With r2SCAN+rVV10, we obtain for orthorhombic K2CrCl4 (space group Cmce) a volume per atom of 27 Å3/atom.

With r2SCAN, we obtain for V2CN (space group R-3m) a volume per atom of 9 Å3/atom.

Calculations on monoclinic La2NiPtO6 (space group P2_1/c) with r2SCAN+rVV10 yield an enthalpy of formation of -2.4 eV per atom.

Calculations on cubic GdIr (space group Pm-3m) with r2SCAN yield a G-modulus of 47 GPa and a Young's modulus of 126 GPa.

Experiment gives Cu2S (chalcocite, P21/c) a formation enthalpy of -79.5 kJ/mol, or -0.275 eV/atom (298.15 K). Calculations on Cu2S (space group Fm-3m) with PBE yield an enthalpy of formation of 0.0 eV per atom.

Calculations on cubic EuF2 (space group Fm-3m) with the Hubbard-I limit (on PBEsol, with multiplets scaled to measurement) yield a valency of the f-element ion within the Hubbard-I approximation of 2.

With HSE06, we obtain for trigonal Ca3SiI2 (space group P-3m1) a calculated band gap E_g of 0.0 eV.

Calculations on monoclinic NaMo2O4 (space group P2_1/m) with r2SCAN+rVV10 yield an enthalpy of formation of -2.1 eV per atom.

With r2SCAN+rVV10, we obtain for Ra2BaTiS5 (space group Fmmm) a reaction energy for loss of solid sulfur of 2.12 eV per S atom and a mass of sulfur liberated in step 1 relative to initial sample mass of 1.8 %.

Calculations on tetragonal Na2PdGeO4 (space group P4/nmm) (spin-restricted) with r2SCAN yield a volume per atom of 15 Å3/atom.

Calculations on PaCo3B2 (space group P6/mmm) with r2SCAN yield a density ρ of 11.02 g/cm3, a cohesive energy E_c of 5.92 eV per atom and a DOS at the Fermi level of 0.402 per eV per atom.

With HSE06, we obtain for LuCu5S4 (space group P21/m) a calculated band gap E_g of 1.9 eV.

With HSE06, we obtain for tetragonal Cs2GeI2Br2 (space group I4/mmm) a calculated lowest direct bandgap of 1.76 eV.

With r2SCAN, we obtain for cubic Li2AgTl (space group F-43m) a volume per atom of 18 Å3/atom.

With r2SCAN+rVV10, we obtain for CsCoFeTe3 (space group Ama2) a density ρ of 5.40 g/cm3, an energy relative to competing phases of 65 meV per atom and a cohesive energy E_c of 3.48 eV per atom.

With PBEsol+U+V, we obtain for tetragonal Rb2FeF4 (space group I4/mmm) (element: Fe) an average U value from linear response theory of 6.60 eV, an average metal–ligand intersite Hubbard V from linear response of 1.32 eV and a fraction of d character at the top of the valence band in PBEsol+U+V of 84 %.

With r2SCAN, we obtain for trigonal NaLiSiF6 (space group P-31c) a volume per atom of 11 Å3/atom.

Calculations on orthorhombic LiAlS2 (space group Pna2_1) with G0W0 from r2SCAN yield a calculated difference between the direct and fundamental G0W0 band gaps without excitonic effects of 0.02 eV.

Calculations on orthorhombic TlGdBr6 (space group F222) with r2SCAN+rVV10 yield a calculated lowest direct bandgap of 2.14 eV.

Calculations on rhombohedral Cs5SbBrCl (space group R3m) with r2SCAN+rVV10 yield a volume per atom of 51 Å3/atom.

With r2SCAN, we obtain for tetragonal Mn3Co4Ge (space group I4/mmm) a largest local moment of 3.09 μ_B, a magnetization of 1.65 T, a magnitude of the spin polarization at the Fermi level of 91 % and a ferromagnetic stabilization energy relative to the lowest competing magnetic order of 105 meV per magnetic atom.

With r2SCAN, we obtain for hexagonal Be2GaPTe2 (space group P6_3mc) a density ρ of 4.74 g/cm3, an energy relative to competing phases of 25 meV per atom and a cohesive energy E_c of 3.52 eV per atom.

Calculations on triclinic Li2ZnB2O5 (space group P1) with r2SCAN yield an enthalpy of formation of -2.4 eV per atom.

With r2SCAN, we obtain for tetragonal Sr3CoON2 (space group P4/mmm) a density ρ of 4.78 g/cm3, an energy relative to competing phases of 7 meV per atom and a cohesive energy E_c of 4.55 eV per atom.

Calculations on orthorhombic Ta2WMo3P2 (space group Fmm2) with PBEsol yield an enthalpy of formation of -0.5 eV per atom.

With r2SCAN+U+rVV10, we obtain for monoclinic V2OF2 (space group C2/c) a density ρ of 4.43 g/cm3 and an energy relative to competing phases of 149 meV per atom.

With r2SCAN+U, we obtain for Fr2BeVF6 (space group Pmc21) a density ρ of 5.19 g/cm3 and an energy relative to competing phases of 41 meV per atom.

With r2SCAN+U, we obtain for monoclinic Cs3Co2O5 (space group Pm) (remark: the magnetic order is undecided) a largest local moment of 2.88 μ_B, a magnetization of 0.05 T and a ferromagnetic stabilization energy relative to the lowest competing magnetic order of -266 meV per magnetic atom.

Calculations on orthorhombic LaYGe3 (space group C222_1) (compare: mixture) with RPBE yield a V_0 (RPBE) of 25.18 Å3/atom and a RPBE formation energy of -0.728 eV per atom.

With r2SCAN, we obtain for monoclinic ordered CrAs0.5P1.5 (space group P2_1) an enthalpy of formation of -0.4 eV per atom.

With r2SCAN, we obtain for tetragonal LuZrSb (space group I4/mmm) an enthalpy of formation of -0.8 eV per atom.

With r2SCAN, we obtain for SrNi4PtSi3 (space group Cmcm) a density ρ of 7.49 g/cm3, an energy relative to competing phases of 68 meV per atom, a cohesive energy E_c of 5.10 eV per atom and a DOS at the Fermi level of 0.41 per eV per atom.